We ran DFT-PBEsol on SrCa3Cu [Pm-3m] and found that its Drude plasma energy (mean over directions) is 2.993 eV and its resistivity times mean free path, ρλ (mean over directions) is 26.06 10⁻¹⁶ Ω m².
When Mg2TiO4 (dimagnesium titanate) [Pbam] is calculated with rigid-ion Morse (force field), the energy relative to the Fd-3m structure is 40.46 meV/atom.
We ran DFT-r2SCAN on AlBAs2 [P-4m2] and found that its lattice constant a is 3.662 Å, its lattice constant c is 10.76 Å, its density is 4.317 g/cm³, its mean distance to the nearest neighbour is 2.245 Å, its shortest distance from As to its first shell of neighbours is 2.162 Å and its longest distance from As to its first shell of neighbours is 2.402 Å.
We ran OFR2 on ZnY2ScC [P4/mmm] and found that its density of states within about 0.2 eV of the Fermi level is 0.850 states/eV per atom.
We ran DFT-HSE06 on TaRhPtZn [I-4m2] and found that its bulk modulus is 242 GPa.
We ran GW (G0W0@HSE06) on CdO (cadmium monoxide) [P63/m] and found that its calculated smallest direct gap is 1.183 eV. In experiments on CdO (Fm-3m), the smallest direct gap is 2.28 eV (100 K, thermoreflectance).
We ran DFT-r2SCAN on Hf2ZrAlC4 [Pmmm] and found that its energy of formation is -0.64 eV per atom.
When Cs2HfBr6 (cesium hexabromohafnate) [R-3m] is calculated with PET-MAD-S 1.6 (machine-learned potential), the energy of formation is -2.05 eV per atom. Experiment gives Cs2HfBr6 (Fm-3m) a formation enthalpy of -1793 kJ/mol (298 K).
When Pt2InSn [P4/mmm] is calculated with DFT-PBEsol, the lowest optical phonon at the zone centre (negative if imaginary) is 18.84 cm⁻¹.
When BiSeCl (bismuth selenide chloride) [P63mc] (in the BiSeBr lattice) is calculated with vdW-DF-cx, the calculated smallest direct gap is 1.377 eV.
When SrSb3 [C2/m] is calculated with r2SCAN+SOC (remark: doubtful: it includes the strain energy of another functional's geometry), the energy of formation is -0.54 eV per atom.
When stannite Ag2CoSnS4 (biaxially strained by -1.6% in the (100) plane) is calculated with HISS, the calculated band gap is 2.20 eV.
When HfPt2Si2 [I4/mmm] is calculated with DFT-r2SCAN, the volume is 15.9 Å³ per atom.
We ran B1WC on LiSr2AsO [P4/mmm] and found that its calculated smallest direct gap is 0.669 eV.
When Fr2AsCl5 [I4mm] (biaxially strained by +0.75% in the (001) plane) is calculated with PET-MAD-S 1.6 (machine-learned potential), the volume is 35.1 Å³ per atom.
We ran DFT-HSE06 on Li2InGaO4 [I-4] (under 12 GPa pressure) and found that its change in volume is -10.61 %.
When SrGeP2O8 [C2/m] (-0.5% uniaxial strain along [010]) is calculated with DFT-r2SCAN, the energy relative to the unstrained cell is 0.227 meV/atom and the uniaxial stress, positive in tension is -1.193 GPa.
We ran MACE-MPA-0 (machine-learned potential) on Sn2InN [R-3m] (remark: without LO-TO splitting) and found that its top optical phonon is 161 cm⁻¹.
When BeCdZn4S2TeSe3 [P1] is calculated with DFT-HSE06, the calculated band gap is 2.41 eV.
When LiTaIrAl [F-43m] (biaxially strained by +1.5% in the (001) plane) is calculated with r2SCANh, the calculated band gap is 1.02 eV.
We ran DFT-PBEsol on Ti3Pt3GeSi2 [Imm2] (remark: without LO-TO splitting) and found that its top optical phonon is 360 cm⁻¹.
When Sc2AlN3 [C2/m] is calculated with DFT-r2SCAN (remark: without LO-TO splitting), the top optical phonon is 765 cm⁻¹.
We ran G0W0+BSE on TlCu2InCl6 [R-3] and found that its binding energy of the lowest direct exciton is 0.701 eV, its energy of the lowest bright exciton is 2.899 eV and its refractive index at 589 nm with excitons is 1.952.
When Al3VO4Cl4 [Fmm2] (in the Sc3VO4Cl4 lattice) is calculated with MACE-MPA-0+D3(BJ) (machine-learned potential) (remark: without LO-TO splitting), the top optical phonon is 556 cm⁻¹.